DFT results

Task: estimate the DFT (r2SCAN) result for BeZn$_{4}$SeTe$_{4}$ (Imm2) (-0.75% biaxial strain in the (001) plane).
Answer: lowest optical phonon frequency at Γ (imaginary shown as negative) 46.90 1/cm, average electronic part of the relative permittivity 7.435 and zero-frequency electronic refractive index (directional average) 2.727

Task: estimate the DFT (r2SCAN) result for CaMg$_{2}$WO$_{6}$ (R3).
Answer: crystal density 5.326 g cm⁻³, average distance from each atom to its closest neighbor 1.980 Å, lattice constant a 5.282 Å, c lattice constant 14.27 Å and mean bond length at the Mg site for 3-fold coordination 2.045 Å

Task: estimate the rev-vdW-DF2 result for InAg (P6$_{3}$/mmc).
Answer: formation energy from the elements 0.04 eV per atom

Q: What does MACE-MPA-0 (machine-learned potential) give for ordered Sn$_{1.5}$Si$_{1.5}$N$_{4}$ (R-3m)?
A: The formation energy from the elements is -0.40 eV per atom.

When MnO2 (P42/mnm) at ambient pressure is measured, the ordered moment is 2.34 μB (for Mn).
Task: estimate the DFT (PBEsol) result for MnO$_{2}$ (Pnnm) (at 4.5 GPa).
Answer: highest spin moment of any atom 2.484 μB

Task: estimate the hybrid DFT (HSE06) result for Ti$_{2}$PtPdGa$_{2}$ (P-6m2) (at 12 GPa).
Answer: density of electronic states g(E) within roughly 0.2 eV on either side of the Fermi level 0.385 states/eV per atom

Task: estimate the HISS+SOC result for Nb$_{4}$PdAg (Cmmm).
Answer: calculated E$_{g}$ 0.00 eV

Q: What does DFT-LDA give for MgRu$_{2}$Al$_{3}$ (P4/mmm)?
A: The mean atomic volume is 14.4 Å3/atom.

Q: What does DFT (PBEsol) give for AcAgOS (P4/nmm) (on the lattice of AcAgOSe)?
A: The calculated E$_{g}$ is 0.99 eV.

Task: estimate the rVV10 result for SbN2F5 (Immm).
Answer: bulk modulus K 16 GPa

Task: estimate the WC result for CaCuGaAl$_{2}$ (I4mm).
Answer: formation energy from the elements -0.40 eV per atom

Task: estimate the hybrid DFT (HSE06) result for CsInBr$_{2}$ (R-3m) (+1.5% biaxial strain in the (0001) plane).
Answer: calculated minimum direct band gap 3.752 eV, strain energy E$_{s}$ 0.882 meV/atom and mean biaxial stress (tension positive) 0.218 GPa

Task: estimate the RS-DDH+SOC result for CsTaOBrF$_{3}$ (P1).
Answer: calculated E$_{g}$ 5.58 eV

Measurements on SrO (Fm-3m) find a volume of 17.18 Å³/atom (diffraction).
Task: estimate the DFT (r2SCAN) result for SrO (Pm-3m).
Answer: mean atomic volume 15.0 Å3/atom

Q: What does DFT (PBEsol) give for Nb4TaCN4 (P-6m2)?
A: The formation energy from the elements is -1.13 eV per atom.

Task: estimate the hybrid DFT (HSE06) result for Tl$_{2}$LiAgThO$_{4}$ (Cm).
Answer: mean atomic volume 20.7 Å3/atom